Calculated properties

MoNb2N3 (Immm) by DFT (PBE) => volume 10.6 Å³/atom
Hf2Cd (I4/mmm) by DFT (PBEsol) => volume 20.9 Å³/atom
SmCuSn (P63mc) by MACE-MPA-0 (machine-learned potential) => volume 22.9 Å³/atom
ZrGeSi4N8 (Pm) by GFN1-xTB (tight binding) => volume 12.0 Å³/atom
ordered MoS0.5Te1.5 (P-3m1), -2.25% (0001) biaxial strain by rev-vdW-DF2 => volume 22.5 Å³/atom
ordered HgSe0.4Te0.6 (R3m), +1% (001) biaxial strain by DFT (PBE) => volume 34.8 Å³/atom
ScAlN2 (P3m1), at 12 GPa by SevenNet-0 (machine-learned potential) (remark: doubtful: it relaxed to a cell whose proportions differ from the given one's by over 8%) => volume 11.7 Å³/atom
BeO (F-43m), -1.6% biaxial strain in the (111) plane by PET-OMat-S (machine-learned potential) => volume 6.9 Å³/atom; vs measured: unstrained BeO (P63mc): volume = 6.90 Å³/atom (diffraction)